## YAlN2 [P3m1, no. 156]
PBEsol results
elastic stiffness coefficient c13: 113.8 GPa
elastic stiffness coefficient c33: 206.1 GPa
elastic stiffness coefficient c44: 35.06 GPa
Poisson's ratio νH in the Hill approximation: 0.360
longitudinal sound velocity vl (polycrystalline): 6.779 km s⁻¹
polycrystalline transverse sound velocity: 3.167 km s⁻¹

## LaMn4P4 [I4/m, no. 87]
PBE results
largest local magnetic moment (spin contribution): 0.000 μB

## ordered Ga0.5Al0.125In0.375Sb [R3m, no. 160]
PBE results
E_f: -0.13 eV per atom

## NaTlO [P63mc], +0.5% biaxial strain in the (0001) plane
PBEsol results
conduction-band effective mass: 0.26 m0

## HfSiC2 [P6_3mc, no. 186], +1% (10-10) biaxial strain
PBEsol results
strain energy per atom: 2.496 meV/atom
direction-averaged in-plane stress σip (positive for tension): 3.109 GPa

## WO2 [P4_2/mnm, no. 136], with the lattice vectors of SnO2
PET-OMat-S (machine-learned potential) results
lowest ω_opt(Γ) (< 0 if imaginary): -174.2 cm-1

## ZnTe [F-43m], -4.5% uniaxial strain along [110]
PBEsol results
remark: without LO-TO splitting
maximum zone-center phonon frequency (no LO-TO splitting): 190 cm-1
experimental value: unstrained ZnTe (zinc blende, F-43m): highest zone-centre phonon 177 cm⁻¹ (single crystal, 300 K, off-resonance Raman)

## AuInO2 [R-3m]
MACE-MPA-0 (machine-learned potential) results
Voigt–Reuss–Hill shear modulus: 37.25 GPa
Young's modulus (Voigt–Reuss–Hill average): 100.2 GPa
elastic stiffness coefficient c11: 144.1 GPa
elastic stiffness coefficient c12: 66.53 GPa
elastic stiffness coefficient c13: 84.54 GPa
elastic stiffness coefficient c33: 249.9 GPa

## ordered In0.5Ga0.5N [P-4m2, no. 115], +2% [110] uniaxial strain
PBE+D4 results
volume: 13.5 Å³ per atom

## PdPtGe [Amm2, no. 38]
PBEsol results
remark: without LO-TO splitting
maximum zone-center phonon frequency (no LO-TO splitting): 252 cm-1

## Ho3PtNi2Si3 [P-62m, no. 189]
PBE results
volume: 17.3 Å³ per atom

## HfVO4 [P21/c]
PBEsol results
cell parameter a: 5.527 angstrom
cell length b: 4.701 angstrom
unit-cell edge length c: 5.544 angstrom
ρ_calc: 7.370 g/cm^3
avg. NN distance rNN: 1.937 angstrom
conventional unit cell angle β: 113.4 degrees